Crystal & Symmetry & Case & measured & Theory & Remark & Result \\
\hline
cesium nitrate (CsNO3) & Pmmn & -1% isotropic strain within the (100) plane & - & GGA-PBEsol & - & calculated smallest direct gap 3.170 eV \\
KGaSnS4 & I-4 & -0.75% biaxial strain in the (001) plane & unstrained KGaSnS4 (cubic, Pa-3): band gap 2.1 eV & HSE & - & calculated smallest direct gap 3.585 eV \\
Cd4Hg2S3TeSe2 & Cm & -1.2% isotropic strain within the (001) plane & - & HISS & - & calculated smallest direct gap 1.022 eV; energy relative to the unstrained cell 2.383 meV/atom; mean in-plane stress, positive in tension -1.158 GPa \\
silicon phosphide (SiP) & P-3m1 & -0.5% isotropic strain within the (0001) plane & unstrained SiP (Cmc21): band gap 1.71 eV & r2SCAN+D3(BJ) & - & calculated smallest direct gap 2.220 eV \\
sulfur trioxide (SO3) & Pnma & - & - & GGA-PBEsol & doubtful & calculated smallest direct gap 1.171 eV \\
MgZnO2 & P-4m2 & at 1.5 GPa & MgZnO2 (alloy, P63mc): band gap 4.5 eV (film) & GW (G0W0@r2SCAN) & - & calculated smallest direct gap 4.178 eV \\
Na4AuBr3 (sodium gold bromide) & Cmmm & - & - & vdW-DF-cx & - & calculated smallest direct gap 2.562 eV \\
ordered Ga0.75Al0.25As & P-43m & in the unit cell of Ga3AlP4 & Ga0.75Al0.25As (alloy, F-43m): band gap 1.81 eV (film, 300 K, direct, reflectivity) & PBEsol+SOC & - & calculated smallest direct gap 1.049 eV \\